First-principles data

WSe2 (P-6m2)
functional: HSE06+D3
theoretical band gap: 1.25 eV
experiment: WSe2 (2H, P63/mmc): band gap 1.2 eV

orthorhombic-I ZrO2
functional: HSE
theoretical band gap: 5.38 eV
experiment: ZrO2 (phase not stated): band gap 5.6 eV

half-Heusler ZrCoAs
functional: HSE
theoretical band gap: 1.85 eV

YTa3O6 (P6322)
functional: HSE
theoretical band gap: 2.33 eV

SiP (C2/m)
functional: HSE
theoretical band gap: 0.87 eV
experiment: SiP (Cmc21): band gap 1.71 eV

LiAgCdSnSe2S2 (C2)
functional: HSE
theoretical band gap: 1.99 eV

BaMg6Si2As2 (I4/mmm)
functional: HSE
theoretical band gap: 0.91 eV

GdTaO3 (Amm2)
functional: HSE
theoretical band gap: 2.39 eV

KHgSbTe3 (P21/c)
functional: G0W0 with spin-orbit coupling
theoretical band gap: 1.78 eV

NaCa2Y2AsS4 (C2/m), start: r²SCAN
functional: GW (G0W0@r2SCAN)
theoretical band gap: 1.71 eV

Y2MnTe7 (Cmcm)
functional: r2SCAN+rVV10
theoretical band gap: 0.00 eV

SrAg4In8 (I4/mmm)
functional: r²SCAN
theoretical band gap: 0.00 eV